Computed values

formula & space group & case & theory & remark & result & experiment \\
\hline
wurtz-stannite SnCdLi2S4 & - & +3% biaxial strain in the (010) plane, other dimensions held & SevenNet-0 (machine-learned potential) & - & E_strain 10.29 meV per atom; mean in-plane stress (negative in compression) 2.229 GPa & - \\
ε-Ag3Sn & Pmmn & -1.5% biaxial strain in the (001) plane & PBE & doubtful & E_strain 1.893 meV per atom & - \\
B3P2As & Imm2 & - & PBEsol+D3(BJ) & doubtful: it includes the strain energy of another functional's geometry & formation energy from the elements -0.30 eV per atom & - \\
PbFCl-type SrFCl & - & +1.5% uniaxial strain along [100] & PBEsol & - & c-axis length 6.866 angstrom; density 4.049 g/cm3; nearest-neighbor distance averaged over all atoms 2.659 angstrom; shortest Cl–neighbor distance in the first coordination shell 3.038 angstrom; maximum first-shell Cl–neighbour separation r_max 3.521 angstrom; mean transverse normal strain -0.426 % & unstrained SrFCl (P4/nmm): a = 4.126, c = 6.958 Å (diffraction) \\